Formula  Symmetry  Functional  Calculated bandgap energy [eV]  measured
Sn₂TlKS₆  P1  r2SCAN+rVV10  1.83  -
AgPbTeF  P4/nmm  HSE  1.48  -
Ca2PbO4  Pbam  HSE  2.78  band gap 2.94 eV (orthorhombic, powder)
Cr₃V₅Ta₄  P-6m2  r²SCAN  0.00  -
UKS₂  R-3m  r2SCAN+rVV10  0.00  -
ThBa₃Se₇  Imm2  HSE  1.84  -
ordered ZrBr₀.₅Cl₁.₅  Pnma  DD-r2SCANH with spin-orbit coupling  0.86  -
CuBaSe₂  P4/nmm  r²SCAN  0.00  -
MgBaH₄  Cmcm  HSE  3.28  -
LaSbOSe2  P21/m  HSE  0.28  LaSbOSe2 (P4/nmm): band gap 1.0 eV (powder, diffuse reflectance)
HgSrSiS₄  Ama2  HSE  2.94  -
Mo₂WS₄  C2/m  HSE  0.00  -
HfNa₂S₃  C2/m  evGW0  3.82  -
magnesium cyanamide  R-3m  HSE  5.15  -
Pt₂IrB₂  P6₃/mmc  r²SCAN  0.00  -
matlockite-type lead fluorobromide  -  HSE  3.52  -
AlIrSc  Pnma  r²SCAN  0.00  -
ordered Cs₀.₅Li₀.₅Au  Pmmn  HSE  0.83  -
Be₃Co₄P  I4/mmm  r²SCAN  0.00  -
Ni₄Mg₅Gd₈  P2/m  r²SCAN  0.00  -
Tl2Mg(CO3)2  R-3  r2SCAN+rVV10  2.87  -
KAg3S2  C2/m  DD-r2SCANH with spin-orbit coupling  1.33  -
Mn₂Na₃Sb₃O₁₂  P1  r2SCAN+U  2.27  -
alpha-sodium metavanadate  -  HSE  4.87  band gap 3.1 eV (powder, 295 K, diffuse reflectance)
GaBaGe  P-6m2  r2SCAN+rVV10  0.00  -
Co₂Mg₄GeO₈  I4/mmm  r2SCAN+U  3.48  -
Sb₂Se₂S  R-3m  HSE  0.31  Sb2Se2S (alloy, Pnma): band gap 1.25 eV (nanostructure, optical absorption)
Cs6TeI2  Fm-3m  GGA-PBE  0.28  -
Co₃Fe₁₄Lu₂  R-3m  r²SCAN  0.00  -
PdCs₃Sb  Cmcm  r²SCAN  0.00  -
Ti2Te  C2/m  GGA-PBEsol  0.00  -
CuYTeSe  P3m1  r²SCAN  1.11  -